monoclinic C2H6ON2 [No. 14] was studied in G0W0@r2SCAN, where its computed minimum direct gap minus fundamental gap from G0W0, excluding exciton binding equals 0.10 eV.
Within r2SCAN meta-GGA, orthorhombic Co3MnWTiGe3 (010) [No. 31] (remark: on (010), N next to Co and Mn, H to Co) is found to have a r2SCAN NH3* dissociation barrier of 0.51 eV and a r2SCAN saddle-point energy for NH3 dissociation of -0.42 eV.
Within r2SCAN+rVV10, rhombohedral gallium telluride Ga7Te10 (11-20) [No. 155] is found to have an E_vac − E_CBM (semilocal DFT) of 4.08 eV and a semilocal ionisation potential IP = E_vac − E_V of 5.23 eV.
monoclinic Na7EuBe8SiO32As7 [No. 5] was studied in r2SCAN meta-GGA, where its volumetric mass density equals 3.53 g/cc, its energy above the convex hull of competing phases equals 19 meV atom⁻¹ and its cohesive energy per atom equals 4.99 eV/atom.
orthorhombic chromium cobalt boride CrCoB (111) [No. 62] was studied in r2SCAN meta-GGA, where its surface energy σ equals 3.06 J m-2.
MnIr3 [Pm-3m] was studied in r2SCAN meta-GGA, where its V/N equals 13.9 A^3/atom.
Within r2SCAN meta-GGA, cubic NdLa3Si4O5N6 [No. 198] (remark: 4f moments left out) is found to have a magnetization M of 0.00 Bohr magnetons per atom.
Within r2SCAN meta-GGA, Ba8SnO6 [Amm2] is found to have a modulus of rigidity of 20 GPa and a Young modulus of 53 GPa.
monoclinic neodymium iridium telluride Nd6IrTe5 [No. 12] was studied in r2SCAN+rVV10 (remark: 4f moments left out; the magnetic order is undecided), where its highest magnetic moment on any atom equals 0.05 μB, its net magnetization equals 0.03 T, its absolute DOS spin polarization at E_F equals 66 % and its ferromagnetic stabilization energy relative to the lowest competing magnetic order equals 2 meV per magnetic atom.
monoclinic copper niobium oxide CuNbO3 [No. 12] was studied in r2SCAN meta-GGA, where its computed band gap E_g equals 1.23 eV. Experiment gives CuNbO3 (C2/m) a band gap of 2.0 eV.
The (001) surface of VSiAs [P4/nmm] was studied in r2SCAN meta-GGA, where its surface energy σ equals 1.03 J m-2.
Within r2SCAN meta-GGA, monoclinic IrNiAs2Se2 [No. 4] is found to have a volumetric mass density of 8.93 g/cc, an energy above the convex hull of competing phases of 40 meV atom⁻¹, a cohesive energy per atom of 4.18 eV/atom and a total DOS at the Fermi energy of 0.47 per eV per atom.
Within r2SCAN+rVV10, orthorhombic K2InHF2Se2 [No. 20] is found to have a magnetization M of 0.00 Bohr magnetons per atom.
triclinic CuCd2B2F14 [No. 2] was studied in HSEsol, where its computed band gap E_g equals 1.98 eV.
Within r2SCAN meta-GGA, Ni18Ge7Si2 [R3m] is found to have a magnetization M of 0.00 Bohr magnetons per atom.
Within r2SCAN meta-GGA, ZrW2O8 [P213] (remark: with most of the surface rearranged) is found to have a largest {hkl} Wulff area fraction of 39 %, a flatness of the Wulff polyhedron of 1, an elongation of the crystal's equilibrium form of 1, a particle sphericity from the Wulff construction of 0.95 and a formation energy at a particle size of 5 nm of -2.569 eV/atom.
cubic cesium palladium iodide Cs8PdI6 (111) [No. 221] was studied in r2SCAN+rVV10, where its surface energy σ equals 0.23 J m-2.
Within r2SCAN meta-GGA, Sr2Ru3O10 [P1] is found to have a computed band gap E_g of 0.62 eV.
hexagonal nickel tin telluride Ni2SnTe2 [No. 194] was studied in r2SCAN meta-GGA, where its magnetization M equals 0.00 Bohr magnetons per atom.
rhombohedral copper titanium nitride CuTi32N28 [No. 155] was studied in r2SCAN meta-GGA, where its magnetization M equals 0.00 Bohr magnetons per atom.
Within r2SCAN+U, triclinic CaFe2Sb2P5O24S [No. 1] (remark: the magnetic order is undecided) is found to have a magnetization M of 0.26 Bohr magnetons per atom.
Within r2SCAN meta-GGA, orthorhombic hafnium antimonide HfSb (010) [No. 63] is found to have a surface energy σ of 0.62 J m-2.
Within HSE06 hybrid DFT, rhombohedral ordered In0.5Ga0.5Te [No. 160] is found to have a computed band gap E_g of 1.07 eV.
monoclinic strontium hafnium zirconium nitride SrHf2ZrN4 (001) [No. 10] was studied in r2SCAN meta-GGA, where its surface energy σ equals 1.45 J m-2.